rocksalt ZrN was studied in GGA-PBEsol, where its density of states within about 0.2 eV of the Fermi energy equals 0.324 states/eV per atom, its average Fermi velocity equals 10.42 10⁵ m/s, its Hill-averaged shear modulus GH equals 157.8 GPa, its VRH Young's modulus equals 396.3 GPa, its stiffness matrix element C11 equals 584.0 GPa and its stiffness matrix element C12 equals 114.1 GPa. Measurements on it find a shear modulus of 153 GPa (rock salt, average shear modulus), a Young's modulus of 510 GPa (fcc), a C11 of 471 GPa (295 K, neutron scattering) and a C12 of 88 GPa (295 K, neutron scattering).
costibite CoSbS [Pmn2₁] was studied in r²SCAN+rVV10, where its density of states within about 0.2 eV of the Fermi energy equals 0.086 states/eV per atom.
tetragonal In₃PSb₂ [I4/mmm] (at 2 GPa) was studied in DFT-LDA, where its density of states within about 0.2 eV of the Fermi energy equals 0.540 states/eV per atom.
nickeline (NiAs) (-1.6% biaxial strain in the (0001) plane) was studied in GGA-PBEsol, where its density of states within about 0.2 eV of the Fermi energy equals 0.551 states/eV per atom.
tetragonal MoO₂ (+3.6% uniaxial strain along [001], other dimensions held) was studied in GGA-PBE (remark: doubtful), where its density of states within about 0.2 eV of the Fermi energy equals 0.236 states/eV per atom and its spin polarisation of the electronic states near the Fermi level equals 89.38 %.
orthorhombic La₂CdGe [Amm2] was studied in WC, where its density of states within about 0.2 eV of the Fermi energy equals 1.129 states/eV per atom and its average Fermi velocity equals 1.992 10⁵ m/s.
hexagonal MgScPtSi [P6₃mc] (-4.5% uniaxial strain along [1-100], other dimensions held) was studied in GGA-PBEsol, where its density of states within about 0.2 eV of the Fermi energy equals 0.422 states/eV per atom, its energy relative to the unstrained structure equals 25.45 meV atom⁻¹ and its uniaxial stress (tension positive) equals -10.16 GPa.
trigonal ZnAl₂CSi [P3m1] (at 3 GPa) was studied in LAK, where its density of states within about 0.2 eV of the Fermi energy equals 0.093 states/eV per atom.
Within rev-vdW-DF2, monoclinic CrTaTe₄ [P2/m] (+2% uniaxial strain along [010], other dimensions held) is found to have a density of states within about 0.2 eV of the Fermi energy of 0.428 states/eV per atom, a spin polarisation of the electronic states near the Fermi level of -1.83 %, a maximum spin magnetic moment on a single atom of 2.706 Bohr magnetons, an energy relative to the unstrained structure of 2.560 meV atom⁻¹ and a uniaxial stress (tension positive) of 1.569 GPa.
Within GGA-PBE, orthorhombic ordered Ta₀.₂₅Nb₀.₇₅N [Pmmm] is found to have a density of states within about 0.2 eV of the Fermi energy of 0.421 states/eV per atom.
Ni4SiGe3 [Pm] (-0.8% biaxial strain in the (100) plane) was studied in GGA-PBEsol, where its density of states within about 0.2 eV of the Fermi energy equals 0.262 states/eV per atom, its energy relative to the unstrained structure equals 1.388 meV atom⁻¹ and its ⟨σ∥⟩ (tension positive) equals -1.933 GPa.
orthorhombic ordered Sn₀.₅Si₁.₅GeC [Cmm2] was studied in DFT-LDA, where its density of states within about 0.2 eV of the Fermi energy equals 0.211 states/eV per atom.
AgIn [P-6m2] (+1.5% biaxial strain in the (0001) plane) was studied in GGA-PBEsol, where its density of states within about 0.2 eV of the Fermi energy equals 0.296 states/eV per atom, its average Fermi velocity equals 11.33 10⁵ m/s and its ⟨σ∥⟩ (tension positive) equals 1.529 GPa.
Within GGA-PBE, hexagonal Zr₂PbO₃ [P6̄m2] (remark: doubtful: it relaxed to a cell whose proportions differ from the given one's by over 8%) is found to have a density of states within about 0.2 eV of the Fermi energy of 0.627 states/eV per atom.
Within GGA-PBEsol, tetragonal CoNiSi₄ [P4/mmm] (+2% biaxial strain in the (001) plane) is found to have a density of states within about 0.2 eV of the Fermi energy of 0.175 states/eV per atom, an energy relative to the unstrained structure of 6.479 meV atom⁻¹ and a ⟨σ∥⟩ (tension positive) of 4.124 GPa.
L12 Pt3Sn [Pm-3m] (-0.75% biaxial strain in the (110) plane) was studied in GGA-PBE, where its density of states within about 0.2 eV of the Fermi energy equals 0.292 states/eV per atom and its average Fermi velocity equals 3.118 10⁵ m/s.